Computed values

| Formula | Symmetry | System | Functional | Remark | Result | observed |
|---|---|---|---|---|---|---|
| Zn4AuZr | P6/mmm, #191 | - | r2SCAN meta-GGA | - | cell parameter a 4.294 Å; unit cell dimension c 6.001 Å; ρ 9.527 g cm⁻³; average nearest-neighbor distance ⟨dNN⟩ 2.619 Å; shortest center-to-vertex distance in the Zr coordination polyhedron 2.916 Å; longest Zr bond length in the first coordination shell 3.001 Å | - |
| RbAsCl3F | P1 | - | DFT (PBEsol) | doubtful | cell parameter a 5.114 Å; unit cell dimension b 5.241 Å; unit cell dimension c 7.891 Å; shortest center-to-vertex distance in the F coordination polyhedron 1.763 Å; longest F bond length in the first coordination shell 1.763 Å | - |
| PbF3 | Fm-3m, #225 | - | HSE06 hybrid DFT | - | cell parameter a 9.016 Å; ρ 4.788 g cm⁻³; average nearest-neighbor distance ⟨dNN⟩ 2.114 Å; average distance between each F atom and its closest neighbour 2.068 Å | - |
| CoVSi | F-43m, #216 | - | r2SCAN meta-GGA | - | cell parameter a 5.381 Å; ρ 5.881 g cm⁻³; average nearest-neighbor distance ⟨dNN⟩ 2.330 Å | - |
| BiCdRbI6 | P312, #149 | under 3 GPa | r2SCAN meta-GGA | - | cell parameter a 7.662 Å; unit cell dimension c 7.134 Å; ρ 5.349 g cm⁻³; average nearest-neighbor distance ⟨dNN⟩ 3.004 Å; shortest center-to-vertex distance in the Cd coordination polyhedron 2.944 Å; longest Cd bond length in the first coordination shell 2.944 Å | - |
| ZnAgSbO4 | I-4, #82 | - | r2SCAN meta-GGA | - | cell parameter a 5.338 Å; unit cell dimension c 8.203 Å; ρ 5.101 g cm⁻³; average nearest-neighbor distance ⟨dNN⟩ 1.964 Å | - |
| PtVS3Se | P3m1, #156 | - | rVV10 | - | cell parameter a 3.518 Å; unit cell dimension c 11.07 Å; ρ 5.892 g cm⁻³; average nearest-neighbor distance ⟨dNN⟩ 2.436 Å | - |
| GaPt3 | Fmmm, #69 | - | r2SCAN meta-GGA | - | cell parameter a 5.651 Å; unit cell dimension b 5.643 Å; unit cell dimension c 7.561 Å; ρ 18.04 g cm⁻³; average nearest-neighbor distance ⟨dNN⟩ 2.749 Å; average distance from Ga to its 12 nearest neighbors 2.774 Å | - |
| ordered InP0.25Sb0.75 | R3m, #160 | -4.5% biaxial strain parallel to (0001) | r2SCAN meta-GGA | - | cell parameter a 4.320 Å; unit cell dimension c 45.62 Å; ρ 5.781 g cm⁻³; average nearest-neighbor distance ⟨dNN⟩ 2.679 Å; shortest center-to-vertex distance in the Sb coordination polyhedron 2.743 Å; longest Sb bond length in the first coordination shell 2.831 Å | - |
| zincblende BP | - | -3.6% biaxial strain parallel to (111) | r2SCAN meta-GGA | - | cell parameter a 4.434 Å; ρ 3.187 g cm⁻³; average nearest-neighbor distance ⟨dNN⟩ 1.908 Å; shortest center-to-vertex distance in the B coordination polyhedron 1.908 Å; longest B bond length in the first coordination shell 1.955 Å; lattice strain Δd/d0 of the (111) planes 0.674 % | unstrained BP (F-43m): a = 4.538 Å; unstrained BP (cubic, F-43m): density = 2.97 g/cm³ |
| KLiMgTe2 | I-4m2 | - | DFT (PBEsol) | - | cell parameter a 4.499 Å; unit cell dimension c 14.85 Å; ρ 3.596 g cm⁻³; average nearest-neighbor distance ⟨dNN⟩ 2.995 Å | - |
| IF3 | Cmc2_1, #36 | under 1 GPa | rVV10 | - | cell parameter a 5.284 Å; unit cell dimension b 7.371 Å; unit cell dimension c 6.735 Å; ρ 4.657 g cm⁻³; average nearest-neighbor distance ⟨dNN⟩ 2.012 Å; shortest center-to-vertex distance in the F coordination polyhedron 1.940 Å | - |
| Al2Sc | P6_3/mmc, #194 | - | r2SCAN meta-GGA | - | cell parameter a 5.331 Å; unit cell dimension c 8.761 Å; ρ 3.047 g cm⁻³; average nearest-neighbor distance ⟨dNN⟩ 2.787 Å | Al2Sc (Fd-3m): density = 3.017 g/cm³ (X-ray density) |
| AlPd2Mg2 | C2/m, #12 | - | r2SCAN meta-GGA | - | cell parameter a 8.751 Å; unit cell dimension b 5.545 Å; unit cell dimension c 4.014 Å; ρ 5.528 g cm⁻³; average nearest-neighbor distance ⟨dNN⟩ 2.586 Å; average distance from Pd to its 10 nearest neighbors 2.742 Å | - |
| PbBaSSe | R3m, #160 | - | DFT (PBEsol) | - | cell parameter a 4.409 Å; unit cell dimension c 21.50 Å; ρ 6.269 g cm⁻³; average nearest-neighbor distance ⟨dNN⟩ 3.070 Å | - |
| SnZrO4 | C2/c, #15 | - | r2SCAN meta-GGA | - | cell parameter a 6.844 Å; unit cell dimension b 10.61 Å; unit cell dimension c 5.061 Å; ρ 6.611 g cm⁻³; average nearest-neighbor distance ⟨dNN⟩ 2.029 Å; lattice angle β of the conventional cell 131.5 degrees | - |
| 2H-GaP | - | +1.6% [11-20] uniaxial strain | r2SCAN meta-GGA | - | cell parameter a 3.842 Å; unit cell dimension c 6.322 Å; ρ 4.096 g cm⁻³; average nearest-neighbor distance ⟨dNN⟩ 2.358 Å; shortest center-to-vertex distance in the P coordination polyhedron 2.358 Å; longest P bond length in the first coordination shell 2.370 Å | GaP (P63mc): a = 3.839, c = 6.34 Å (nanostructure, powder X-ray diffraction); unstrained GaP (cubic, F-43m): density = 4.138 g/cm³ (300 K) |
| CdAt2 | P4_2/nmc, #137 | - | HSE06+D3 | - | cell parameter a 4.502 Å; unit cell dimension c 13.41 Å; ρ 6.505 g cm⁻³; average nearest-neighbor distance ⟨dNN⟩ 2.895 Å; average distance from Cd to its 4 nearest neighbors 2.895 Å | - |
| ordered HgSe0.75S0.25 | Amm2, #38 | -4.5% [010] uniaxial strain | r2SCAN meta-GGA | - | cell parameter a 4.413 Å; unit cell dimension b 10.16 Å; unit cell dimension c 10.60 Å; ρ 7.490 g cm⁻³; average nearest-neighbor distance ⟨dNN⟩ 2.595 Å; shortest center-to-vertex distance in the S coordination polyhedron 2.548 Å | - |
| N | Immm, #71 | under 1.5 GPa | r2SCAN+D3(BJ) | - | cell parameter a 3.287 Å; unit cell dimension b 4.374 Å; ρ 1.431 g cm⁻³; average nearest-neighbor distance ⟨dNN⟩ 1.106 Å; shortest center-to-vertex distance in the N coordination polyhedron 1.106 Å; longest N bond length in the first coordination shell 1.106 Å | N2 (solid, Pa-3) at ambient pressure: density = 1.03 g/cm³ (corrected to 0 K) |
| Sn3GaC3N | Pm, #6 | - | HSE06 hybrid DFT | - | cell parameter a 5.654 Å; unit cell dimension b 3.489 Å; unit cell dimension c 6.003 Å; ρ 6.671 g cm⁻³; average nearest-neighbor distance ⟨dNN⟩ 2.096 Å; lattice angle β of the conventional cell 90.12 degrees | - |
| IrBaNaH6 | F-43m, #216 | - | r2SCAN meta-GGA | - | cell parameter a 7.789 Å; ρ 5.041 g cm⁻³; average nearest-neighbor distance ⟨dNN⟩ 1.917 Å | - |
| NbAlO4 | Pnc2, #30 | +2.4% [100] uniaxial strain | HSE06 hybrid DFT | - | cell parameter a 4.924 Å; unit cell dimension b 4.544 Å; unit cell dimension c 5.440 Å; ρ 5.017 g cm⁻³; average nearest-neighbor distance ⟨dNN⟩ 1.899 Å; shortest center-to-vertex distance in the Al coordination polyhedron 1.867 Å | - |
| ErOF | P4/nmm, #129 | - | DFT (PBEsol) | - | cell parameter a 3.352 Å; unit cell dimension c 6.000 Å; ρ 9.967 g cm⁻³; average nearest-neighbor distance ⟨dNN⟩ 2.266 Å | ErOF (phase not stated): density = 8.65 g/cm³ |
| NiHfY | P4/nmm, #129 | - | r2SCAN meta-GGA | - | cell parameter a 4.494 Å; unit cell dimension c 6.385 Å; ρ 8.398 g cm⁻³; average nearest-neighbor distance ⟨dNN⟩ 2.612 Å | - |
| Mn2EuAs2 | P-3m1, #164 | - | DFT (PBEsol) | not the ground state | cell parameter a 3.902 Å; unit cell dimension c 6.966 Å; ρ 7.442 g cm⁻³; average nearest-neighbor distance ⟨dNN⟩ 2.481 Å | - |
| perovskite ScGdO3 | - | -2% [001] uniaxial strain | DFT (PBEsol) | - | cell parameter a 5.749 Å; unit cell dimension b 7.956 Å; unit cell dimension c 5.337 Å; ρ 6.808 g cm⁻³; average nearest-neighbor distance ⟨dNN⟩ 2.107 Å; shortest center-to-vertex distance in the Gd coordination polyhedron 2.233 Å | ScGdO3 (orthorhombic perovskite, Pnma): a = 5.481, c = 7.929 Å (Pbnm setting, on the paper's own axes); unstrained ScGdO3 (perovskite, Pnma): density = 6.638 g/cm³ (from unit-cell volume) |
| Sr2FeO2F2 | I4/mmm | - | r2SCAN meta-GGA | - | cell parameter a 4.000 Å; unit cell dimension c 12.87 Å; ρ 4.855 g cm⁻³; average nearest-neighbor distance ⟨dNN⟩ 2.273 Å | - |
| ordered Sn0.5Si0.5O2 | Cmmm, #65 | -4.5% biaxial strain parallel to (001) | r2SCAN meta-GGA | - | cell parameter a 5.973 Å; unit cell dimension b 6.137 Å; unit cell dimension c 3.054 Å; ρ 6.253 g cm⁻³; average nearest-neighbor distance ⟨dNN⟩ 1.795 Å; shortest center-to-vertex distance in the Sn coordination polyhedron 1.973 Å | - |
| Cu8Ir | I4/mmm, #139 | - | r2SCAN meta-GGA | - | cell parameter a 7.627 Å; unit cell dimension c 3.656 Å; ρ 10.94 g cm⁻³; average nearest-neighbor distance ⟨dNN⟩ 2.516 Å | - |
| MoTiW2Te8 | P3m1, #156 | - | r2SCAN+rVV10 | - | cell parameter a 3.586 Å; unit cell dimension c 28.23 Å; ρ 8.091 g cm⁻³; average nearest-neighbor distance ⟨dNN⟩ 2.735 Å | - |
| HgSb2S4 | C2/m, #12 | - | r2SCAN+D3(BJ) | - | cell parameter a 14.54 Å; unit cell dimension b 3.936 Å; unit cell dimension c 13.71 Å; ρ 5.442 g cm⁻³; average nearest-neighbor distance ⟨dNN⟩ 2.423 Å; lattice angle β of the conventional cell 117.1 degrees | - |